ordered Hf0.5Zr0.5O2 in P-4m2, neutral oxygen vacancy (VO) (next to 2 Hf), supercell of 24 atoms; DFT-PBEsol; greatest distance moved by any host atom: 0.077 Å
Si3Ge3N8 in Pm, Al substituting for Ge (site 1 of 3), 1 in 6; DFT-PBEsol (remark: doubtful: the moment doesn't fit the electron count, so bands are partly filled on this k-mesh); total magnetic moment per cell: 0.745 Bohr magnetons; maximum site-projected spin moment: 0.150 Bohr magnetons
(11-20)-oriented InGaNAs surface in P3m1, 5.6 Å thick layer; PBE+D3(BJ); valence band maximum below the vacuum level: 5.05 eV
AlCu in R-3m, (10-10) surface, 6.4 Å film; DFT-PBEsol; mean nearest-neighbour (NN) spacing: 2.486 Å; height difference between the highest and lowest nuclei in the film: 5.063 Å; shortest interatomic distance d_min: 2.463 Å
InSb-I; MACE-MPA-0+D3(BJ) (machine-learned potential); Voigt–Reuss–Hill shear modulus: 16.92 GPa; VRH Young's modulus: 45.09 GPa; single-crystal elastic constant C11: 56.50 GPa; single-crystal elastic constant C12: 39.05 GPa; single-crystal elastic constant C44: 26.30 GPa; Hill-averaged Poisson ratio: 0.333 [observed: shear modulus = 22.1 GPa (isotropic average of measured elastic constants), Young's modulus = 61.9 GPa (zincblende, isotropic polycrystal average), C11 = 67.2 GPa (zincblende, 298 K), C12 = 36.7 GPa (ZnS type, single crystal, adiabatic), C44 = 30.2 GPa (cubic, single crystal, 298 K), Poisson's ratio = 0.298 (isotropic average of measured elastic constants)]
(100)-oriented NaFeAs surface in P4/nmm, 5.9 Å thick layer; DFT-PBEsol (remark: doubtful); work function: 2.91 eV [observed: NaFeAs (P4/nmm): work function = 2.45 eV (on the (001) face, by laser photoemission, on a cleaved crystal)]
(0001)-oriented omega-phase Ti surface, 15.8 Å thick layer; spline MEAM (force field); surface energy σ: 1.98 J/m^2 [observed: Ti (phase not stated): mean surface energy = 1.7 J/m² (high temperature, printed temperature unit doubtful)]
LaCoSi in P4/nmm, (100) surface, 10.1 Å film; DFT (LDA); work function: 3.21 eV [observed: LaCoSi (P4/nmm): work function = 2.7 eV]
CsCl-type MgRh in Pm-3m; MACE-MPA-0 (machine-learned potential); formation energy: -0.47 eV atom⁻¹
monoclinic Sr2ZnWO6; DFT (LDA); a: 5.561 Å; unit-cell parameter b: 5.548 Å; length of lattice vector c: 9.599 Å; crystallographic density Dx: 7.156 g/cm3; mean nearest-neighbour (NN) spacing: 2.043 Å; conventional unit cell angle β: 125.4 degrees [observed: a = 5.632 Å (powder XRD, on the paper's own axes)]
Ag2CuSn in P21/m; PET-OMAD-S (machine-learned potential); B0: 100 GPa
ScVAl2 in Pmmm; DFT-PBEsol; volume: 16.1 A^3/atom